Calculated properties

In experiments on SrTiO3 (Pm-3m), the smallest direct gap is 3.77 eV (cubic perovskite, single crystal, 300 K, spectroscopic ellipsometry). We ran AM05 on cubic SrTiO3 in Pm-3m and found that its calculated direct band gap is 2.173 eV. We ran WC on hexagonal La2O3 (remark: doubtful) and found that its harmonic mean of the directional hole effective masses is 1.568 mₑ. We ran PBE+D3(BJ) on Ge2CO2 in I-4m2 and found that its second-order elastic constant C33 is 40.62 GPa, its second-order elastic constant C44 is 19.23 GPa and its Poisson's ratio (Voigt–Reuss–Hill average) is 0.224. We ran MACE-MPA-0 (machine-learned potential) on Ca3PbO4 in C2/m and found that its shear modulus (VRH average) is 57.92 GPa, its Hill-averaged Young's modulus is 145.3 GPa, its Poisson's ratio (Voigt–Reuss–Hill average) is 0.254, its longitudinal wave velocity of the polycrystalline aggregate is 5.744 km s⁻¹, its transverse elastic wave velocity in the polycrystal is 3.298 km s⁻¹ and its elastic Debye temperature θ_D is 439.7 K. When CoCu2 in Fm-3m is calculated with GGA-PBE, the electronic density of states near the Fermi level (within about 0.2 eV) is 1.521 states/eV per atom, the degree of spin polarisation around E_F is -76.19 %, the shear modulus (VRH average) is 4.19 GPa, the Hill-averaged Young's modulus is 12.40 GPa, the second-order elastic constant C11 is 106.7 GPa and the second-order elastic constant C12 is 104.2 GPa. We ran GGA-PBEsol on InYN2 in P21/m and found that its density is 7.131 g cm⁻³, its mean nearest-neighbour distance is 2.326 Å, its lattice constant a is 6.662 Å, its lattice parameter b is 4.798 Å, its cell parameter along the c axis is 7.519 Å and its β (conventional cell) is 116.1 °. We ran PBE0@PBE on a free-standing 2D crystal of BiSbTe3 (+2.4% biaxial strain in its plane) (remark: doubtful) and found that its VBM depth below vacuum is 5.8 eV. We ran HSE06@PBE on K2NiF4-type SnBa2O4 (+3% biaxial strain in the (001) plane, other dimensions held) and found that its calculated electronic band gap is 3.9 eV. We ran GGA-PBE on PbInPt5 in P4/mmm (remark: without LO-TO splitting) and found that its ω_max(Γ) is 171 cm^-1. When W2Ta2Ge3Si5 in Pm (+2.4% uniaxial strain along [001]) is calculated with GGA-PBEsol, the V/N is 15 Å³/atom. Measurements on ZnSe0.5Te0.5 (alloy, F-43m) find a band gap of 2.12 eV. When ordered ZnSe0.5Te0.5 in R3m is calculated with HSE06 hybrid DFT, the calculated electronic band gap is 1.6 eV. We ran SevenNet-l3i5 (machine-learned potential) on Fe3Mn in P4/mmm (+2% biaxial strain in the (110) plane, other dimensions held) (remark: doubtful: it relaxed to a cell whose proportions differ from the given one's by over 8%) and found that its E(ε) − E(0) is 9.450 meV/atom and its direction-averaged in-plane stress σ_ip (positive for tension) is 6.567 GPa. Experiment gives GaP (F-43m) a volume of 20.24 Å³/atom (diffraction). When wurtzite GaP is calculated with GFN1-xTB (tight binding), the V/N is 23 Å³/atom. Measurements on unstrained MoN (hexagonal) find a density of 9.18 g/cm³ (theoretical density). When MoN in P63/mmc (+1% biaxial strain in the (0001) plane) is calculated with GGA-PBE, the lattice constant a is 2.884 Å, the cell parameter along the c axis is 11.34 Å, the density is 8.946 g cm⁻³, the mean nearest-neighbour distance is 2.171 Å, the smallest first-neighbour distance of molybdenum is 2.156 Å and the d_max from Mo to its first coordination shell is 2.217 Å. We ran SevenNet-0 (machine-learned potential) on Sn2HfSiO8 in Pmmm (-1% biaxial strain in the (001) plane) and found that its E(ε) − E(0) is 4.141 meV/atom and its direction-averaged in-plane stress σ_ip (positive for tension) is -5.894 GPa. In experiments on SiO2 (P42/mnm), the optical gap is 8.75 eV (single crystal, 290 K, optical absorption threshold). When stishovite (SiO2) in P42/mnm is calculated with GGA-PBE, the calculated electronic band gap is 4.9 eV. When Nb2ZrPb3O9 in P4mm (+1.6% uniaxial strain along [001]) is calculated with GGA-PBEsol, the lattice constant a is 4.061 Å, the cell parameter along the c axis is 12.49 Å, the density is 8.405 g cm⁻³, the mean nearest-neighbour distance is 2.146 Å, the smallest first-neighbour distance of oxygen is 1.967 Å and the d_max from O to its first coordination shell is 2.267 Å. When a free-standing 2D crystal of Bi5SbSeTe8 (+0.75% uniaxial strain along a shortest lattice vector) is calculated with GGA-PBEsol, the VBM depth below vacuum is 5.3 eV. We ran GGA-PBE on Bi2BAlO6 in P4/mmm and found that its effective mass of electrons is 0.12 mₑ. When Al2Ga3N2Sb3 in Cm is calculated with PET-OMat-S (machine-learned potential), the V/N is 21 Å³/atom. We ran PET-OMat-S (machine-learned potential) on Ga4PAs3 in P-43m (on the lattice of In4PAs3) and found that its minimum optical phonon frequency ω_min at the Γ point (imaginary modes negative) is 80.54 cm^-1. We ran DFT-LDA on L12 La3In in Pm-3m and found that its enthalpy of formation is -0.3 eV atom⁻¹. When SnGeSiSe6 in Cc is calculated with r2SCAN meta-GGA (remark: doubtful), the harmonic mean of the directional hole effective masses is 0.923 mₑ. When AlBN2 in Cm (+4.5% uniaxial strain along [010]) is calculated with HSE06@PBE, the calculated direct band gap is 4.436 eV. We ran GGA-PBEsol on ZnSn2MgO4 in Pm and found that its harmonic mean of the directional hole effective masses is 0.641 mₑ. Experimentally, NbN (P-6m2) has a = 2.95, c = 2.772 Å (WC type, N-deficient, NbN0.80-NbN0.90). Experimentally, NbN (cubic, Fm-3m) has a density of 8360 kg/m³. We ran GGA-PBE on WC-type NbN and found that its density is 8.169 g cm⁻³, its mean nearest-neighbour distance is 2.231 Å, its lattice constant a is 2.954 Å, its cell parameter along the c axis is 2.875 Å and its closest interatomic contact involving niobium is 2.231 Å. In experiments on PbTe (Fm-3m), the highest zone-centre phonon is 31.7 cm⁻¹ (a transverse optical mode, at 300 K). When rocksalt PbTe is calculated with GGA-PBEsol (remark: without LO-TO splitting), the ω_max(Γ) is 45 cm^-1. We ran MACE-MPA-0 (machine-learned potential) on Cu2Ir in I4/mmm and found that its minimum optical phonon frequency ω_min at the Γ point (imaginary modes negative) is 106.8 cm^-1. We ran DFT-LDA on OsNbLi2O6 in R3 (+1.2% biaxial strain in the (0001) plane) and found that its out-of-plane strain normal to (0001) is -1.022 %. When Al4NiCo in P4/nmm is calculated with MACE-MPA-0 (machine-learned potential), the minimum optical phonon frequency ω_min at the Γ point (imaginary modes negative) is 88.10 cm^-1. We ran GGA-PBE on MgZnO2 in Pmn21 (-2.4% uniaxial strain along [001]) and found that its minimum optical phonon frequency ω_min at the Γ point (imaginary modes negative) is 76.02 cm^-1. When Co2NiSi6 in Cmcm is calculated with DFT-LDA, the calculated electronic band gap is 0.0 eV.